Calculations on Sr2AlBiO6 (space group Fm-3m) (at 6 GPa) with MACE-MPA-0 (machine-learned potential) yield a volume of 13 Å³/atom.
With PET-OMat-S (machine-learned potential), we obtain for BaPb2P2 (space group P-3m1) a volume of 32 Å³/atom.
Calculations on NiAlF5 (space group Immm) with MACE-MPA-0 (machine-learned potential) yield a volume of 12 Å³/atom.
With WC, we obtain for B1 calcium monotelluride (uniaxial [001] strain of -1%) a volume of 31 Å³/atom. Experiment gives unstrained CaTe (Fm-3m) a volume of 31.93 Å³/atom (diffraction).
Calculations on CaV2As2 (space group P-3m1) (-0.75% biaxial strain in the (0001) plane) with LDA yield a volume of 18 Å³/atom.
Calculations on PbTe (space group P63/mmc) with r²SCAN yield a volume of 43 Å³/atom. Measurements on PbTe (Fm-3m) find a volume of 33.36 Å³/atom (120 K, diffraction).
With PBE, we obtain for orthorhombic barium metatitanate a volume of 14 Å³/atom. Measurements on it find a volume of 12.87 Å³/atom (diffraction).
Calculations on rock-salt gallium monoarsenide (space group Fm-3m) with LDA yield a volume of 19 Å³/atom. In the lab, GaAs (F-43m) shows a volume of 22.59 Å³/atom (diffraction).
Calculations on anti-CdI2-type dititanium monoxide (under biaxial strain of +1% in the (0001) plane) with PET-MAD-S 1.6 (machine-learned potential) yield a volume of 12 Å³/atom.
Calculations on VNbN2 (space group P-6m2) (+1% biaxial strain in the (11-20) plane) with PET-OMat-S (machine-learned potential) yield a volume of 10 Å³/atom.
Calculations on VW4N5 (space group P-6m2) with PET-OMAD-S (machine-learned potential) yield a volume of 10 Å³/atom.
With PET-MAD-S 1.6 (machine-learned potential), we obtain for double perovskite caesium silver indium bromide (space group Fm-3m) (at 6 GPa) a volume of 29 Å³/atom.
With PBE, we obtain for TiMoS5 (space group Pmn2_1) (at 3 GPa) a volume of 21 Å³/atom.
Calculations on Pb2GaVO6 (space group P4/mmm) with PET-OMat-S (machine-learned potential) yield a volume of 12 Å³/atom.
With SevenNet-l3i5 (machine-learned potential), we obtain for Hg2PCl (space group R3m) a volume of 30 Å³/atom.
With SevenNet-0 (machine-learned potential), we obtain for LaBrCl2 (space group Pm) a volume of 29 Å³/atom.
Calculations on B2 MgSc (space group Pm-3m) with WC yield a volume of 23 Å³/atom.
Calculations on zinc germanium dinitride (space group R3m) with LDA yield a volume of 11 Å³/atom. In experiments on ZnGeN2 (Pna21), the volume is 11.40 Å³/atom (diffraction).
Calculations on Zr2GeSiS2 (space group P-4m2) (+1.6% biaxial strain in the (001) plane) with PET-OMat-S (machine-learned potential) yield a volume of 18 Å³/atom.
Calculations on Cd2SO (space group P4/mmm) with PBEsol yield a volume of 16 Å³/atom.
Calculations on lithium indate (space group P4/nmm) (under biaxial strain of +0.75% in the (001) plane) with LDA yield a volume of 11 Å³/atom.
Calculations on ordered HfS0.5Se1.5 (space group P3m1) (under biaxial strain of -1% in the (0001) plane) with rev-vdW-DF2 yield a volume of 24 Å³/atom.
Calculations on Al3PAs2 (space group P3m1) with LDA yield a volume of 22 Å³/atom.
Calculations on silver sulfobromide (space group Fmm2) with r²SCAN yield a volume of 22 Å³/atom.
Calculations on Fe3RhCo2 (space group Pmma) (uniaxial [001] strain of +0.8%) with PBE yield a volume of 12 Å³/atom.
With SevenNet-l3i5 (machine-learned potential), we obtain for ErZnPb (space group F-43m) (under biaxial strain of -1.5% in the (001) plane) (remark: not the ground state) a volume of 24 Å³/atom.
Calculations on Sc3YIn2B3N9 (space group P31m) with PBEsol yield a volume of 11 Å³/atom.
With Tersoff (force field), we obtain for ordered Ge0.7Si0.3 (space group R3m) (under biaxial strain of +0.8% in the (10-10) plane) a volume of 22 Å³/atom.
With r2SCAN+SOC, we obtain for rock-salt GeSe (space group Fm-3m) a volume of 22 Å³/atom. In experiments on GeSe (Pnma), the volume is 22.57 Å³/atom (diffraction).
With Stillinger-Weber (force field), we obtain for ordered ZnSe0.5Te0.5 (space group R3m) (under biaxial strain of +0.5% in the (0001) plane) a volume of 26 Å³/atom.
With r²SCAN, we obtain for Zr3Ti3C2N4 (space group Cm) (+2% uniaxial strain along [010]) a volume of 11 Å³/atom.
With r²SCAN, we obtain for sodium monoxide (space group P6_3/mmc) a volume of 13 Å³/atom. In experiments on Na2O (Fm-3m), the volume is 14.25 Å³/atom (diffraction).